DFT results

Task: estimate the r2SCAN result for Sc4O5 (scandium oxide) (I4/m).
Answer: cell volume per atom 12 A^3/atom

Task: estimate the r2SCAN result for Co5CdIn10 intermetallic (P2/m).
Answer: cell volume per atom 20 A^3/atom

Task: estimate the r2SCAN result for Sc3FeC4 (scandium iron carbide) (Immm).
Answer: cell volume per atom 11 A^3/atom
In the lab, Sc3FeC4 (Immm) shows a volume of 11.16 Å³/atom (293 K, diffraction).

Q: What does r2SCAN+rVV10 give for Ba6SrBi3F8 (barium strontium bismuth fluoride) (P4mm)?
A: The cell volume per atom is 26 A^3/atom.

Q: What does r2SCAN give for ZnInSbTe (Pca21)?
A: The cell volume per atom is 32 A^3/atom.

Q: What does B3LYP give for NaScTi7O16 (sodium scandium titanium oxide) (Pmm2)?
A: The cell volume per atom is 15 A^3/atom.

Task: estimate the r2SCAN+U result for Cu4ZnPt3O8 (copper zinc platinum oxide) (C2/m).
Answer: cell volume per atom 12 A^3/atom

Q: What does r2SCAN give for BeCu2Se4Si (I-42m)?
A: The cell volume per atom is 20 A^3/atom.

Task: estimate the HSEsol result for GaAl2N3 (Pnnm).
Answer: cell volume per atom 11 A^3/atom

Q: What does r2SCAN give for Ac2Ge2O7 (P21/c)?
A: The cell volume per atom is 16 A^3/atom.

Task: estimate the r2SCAN result for Cu2InAlSe3S (P1).
Answer: cell volume per atom 22 A^3/atom

Task: estimate the r2SCAN result for AsMg2NaS4Y2 (C2/m).
Answer: cell volume per atom 21 A^3/atom

Q: What does r2SCAN give for O3SZr2 (Pcca)?
A: The cell volume per atom is 12 A^3/atom.

Q: What does r2SCAN+rVV10 give for AsPdSb (P213)?
A: The cell volume per atom is 20 A^3/atom.

Q: What does r2SCAN give for ZrNb3O8 (zirconium niobium oxide) (P-4m2)?
A: The cell volume per atom is 13 A^3/atom.

Task: estimate the r2SCAN+rVV10 result for NaBeP (sodium beryllium phosphide) (P4/nmm).
Answer: cell volume per atom 16 A^3/atom